Simulation summary

| Compound | Space group | System | lab value | Theory | Remark | Result |
|---|---|---|---|---|---|---|
| Pb3SnSe4 | Pmn21 | neutral Se vacancy (site 3 of 3), 32-atom cell | - | HSE12s | - | calculated widest DOS gap near the Fermi level E$_{F}$ 0.544 eV; calculated gap between the highest occupied and lowest unoccupied levels 0.544 eV |
| Rb3NbSe3Te | R3m | neutral Rb interstitial, 32-atom cell | - | DD-RSH-CAM | - | calculated widest DOS gap near the Fermi level E$_{F}$ 1.687 eV; calculated gap between the highest occupied and lowest unoccupied levels 1.247 eV; net μ$_{spin}$ per cell 1 μ_B; largest atomic spin magnetic moment 0.650 μ_B |
| CaLaAgSe$_{3}$ | P2$_{1}$/m | neutral Ag vacancy (VAg), cell size N$_{atoms}$ = 24 | - | SCAN+rVV10 | - | calculated widest DOS gap near the Fermi level E$_{F}$ 1.177 eV; calculated gap between the highest occupied and lowest unoccupied levels 0.000 eV |
| ordered In$_{0.25}$Ga$_{0.75}$As$_{0.75}$Sb$_{0.25}$ | Pm | neutral antisite Sb on the As sublattice (SbAs) (next to 3 Ga and 1 In), cell size N$_{atoms}$ = 32 | - | hybrid DFT (HSE06) | - | calculated widest DOS gap near the Fermi level E$_{F}$ 0.230 eV; calculated gap between the highest occupied and lowest unoccupied levels 0.230 eV |
| K2ZnTe2 | C2/c | neutral Cu interstitial, 30-atom cell | undoped K2ZnTe2 (Ibam): band gap 3.0 eV (powder, optical) | vdW-DF-C09 | - | calculated widest DOS gap near the Fermi level E$_{F}$ 1.221 eV; calculated gap between the highest occupied and lowest unoccupied levels 0.000 eV |
| dimagnesium silicate | Cmc2$_{1}$ | - | Mg2SiO4 (forsterite, Pnma): band gap 8.7 eV (300 K, normal-incidence specular reflectance) | RS-DDH | - | calculated widest DOS gap near the Fermi level E$_{F}$ 8.274 eV; calculated gap between the highest occupied and lowest unoccupied levels 8.274 eV |
| RbLiCrO$_{4}$ | P6$_{3}$ | Pt substitutional on Li (PtLi), 1 out of 6 | - | DFT (LDA) | doubtful | calculated widest DOS gap near the Fermi level E$_{F}$ 1.162 eV |
| tetradymite-type Sb$_{2}$SeTe$_{2}$ | - | W substitutional on Sb (WSb), 1 out of 14 | undoped Sb2SeTe2 (R-3m): band gap 0.34 eV (296 K, optical transmission) | HISS | - | calculated widest DOS gap near the Fermi level E$_{F}$ 0.418 eV; calculated gap between the highest occupied and lowest unoccupied levels 0.418 eV; net μ$_{spin}$ per cell 3 μ_B; largest atomic spin magnetic moment 1.971 μ_B |